At the r2SCAN+rVV10 level, ScSb (P6₃/mmc, #194) shows a calculated energy band gap of 0.00 eV.

According to HSE12, ZrHfSe₂Te₂ (P2/m, #10) (remark: doubtful) has a calculated energy band gap of 0.37 eV.

According to GW (G0W0@HSE06), TlHfS2Cl (P21/m) (-3% uniaxial strain along [010]) has a calculated energy band gap of 2.65 eV.

According to r²SCAN, α-Li₂O (-1.5% biaxial strain in the (110) plane) has a calculated energy band gap of 5.72 eV. In the lab, unstrained Li2O (Fm-3m) shows a band gap of 8.0 eV (single crystal).

According to r²SCAN, ZrInSn₂ (P4/mmm, #123) has a calculated energy band gap of 0.00 eV.

According to GLLB-SC, Ba₄SSe₃ (P4/mmm, #123) (on the lattice of Sr4SSe3) has a calculated energy band gap of 3.24 eV.

According to HSE03, ZrTiPd₂Si₄ (P4mm, #99) has a calculated energy band gap of 0.00 eV.

At the SCAN+rVV10 level, Sn3C2Si3 (P3m1) shows a calculated energy band gap of 0.00 eV.

According to HSE06@PBE, MgCN₂ (R3̄m, #166) has a calculated energy band gap of 5.09 eV.

According to N12-SX, NbSi (Cmcm, #63) (on the lattice of ZrSi) has a calculated energy band gap of 0.00 eV.

According to PBEsol, ReRh₂ (Cmcm, #63) (at 7.5 GPa) has a calculated energy band gap of 0.00 eV.

According to LDA, GeGaAsSe (P3m1) (on the lattice of GeGaAsS) (remark: doubtful: the gap is so narrow that the bands may be crossed or inverted) has a calculated energy band gap of 0.03 eV.

According to HISS, SnSi4Ge2C (Cm) (-4.5% biaxial strain in the (001) plane, other dimensions held) has a calculated energy band gap of 0.00 eV.

According to HSE06, WNi3Cu2 (P4/mmm) has a calculated energy band gap of 0.00 eV.

At the DD-RSH-CAM level, ScAl5N6 (P-4m2) (-0.8% biaxial strain in the (110) plane) shows a calculated energy band gap of 4.61 eV.

According to optPBE-vdW, KPS (P2₁/m, #11) has a calculated energy band gap of 0.40 eV.

According to N12-SX, La4N2S3 (C2/c) has a calculated energy band gap of 2.65 eV.

At the optPBE-vdW level, Si₅C₂Ge₃ (R3m, #160) (at 2 GPa) shows a calculated energy band gap of 0.00 eV.

According to rev-vdW-DF2, rhombohedral WS₂ (-1.2% uniaxial strain along [1-100]) has a calculated energy band gap of 0.99 eV. Measurements on unstrained WS2 (3R, R3m) find an optical gap of 2.07 eV.

According to r²SCAN, AlBN₂ (P3m1, #156) (+1% biaxial strain in the (0001) plane, other dimensions held) has a calculated energy band gap of 4.97 eV.

At the HSE06 level, PdCu₂Sn₂ (P6̄m2, #187) shows a calculated energy band gap of 0.00 eV.

At the HSE06 level, BeGaAlSe4 (I-4) (+0.8% biaxial strain in the (001) plane) shows a calculated energy band gap of 2.72 eV.

According to r2SCAN+D3(BJ), ZrSeHCl (R3m) has a calculated energy band gap of 2.16 eV.

According to DD-RSH-CAM, wurtzite ZnTe (P63mc) (+1.5% uniaxial strain along [0001]) has a calculated energy band gap of 2.36 eV. Measurements on ZnTe (P63mc) find a band gap of 2.3 eV (nanostructure, micro-photoluminescence of single nanowires at room temperature).

At the GLLB-SC level, Cd₄Zn₂Se₂Te₃S (P1, #1) (+2% biaxial strain in the (100) plane) shows a calculated energy band gap of 1.44 eV.

At the HSE06 level, Fe₃GaAl₂ (P4/mmm, #123) (-3.6% biaxial strain in the (001) plane) (remark: doubtful: the cell isn't fully relaxed) shows a calculated energy band gap of 0.00 eV.

According to HSE12, Sc₃Ru₂Cu (P4/mmm, #123) (on the lattice of Ti3Ru2Cu) has a calculated energy band gap of 0.00 eV.

According to MN15, Al₅As₄Sb (Imm2, #44) has a calculated energy band gap of 2.83 eV.

According to r²SCAN, Ge₅Si₂C (P3m1, #156) (+1.5% uniaxial strain along [11-20]) has a calculated energy band gap of 0.00 eV.

According to r2SCAN+SOC, Ta₂Os (P3̄m1, #164) has a calculated energy band gap of 0.00 eV.

According to HSE06, In₂Ga₂Sb₃As (P3m1, #156) (+1.5% biaxial strain in the (0001) plane) has a calculated energy band gap of 0.00 eV.

At the HSE03 level, CdHgS₂ (Pmc2₁, #26) shows a calculated energy band gap of 1.09 eV.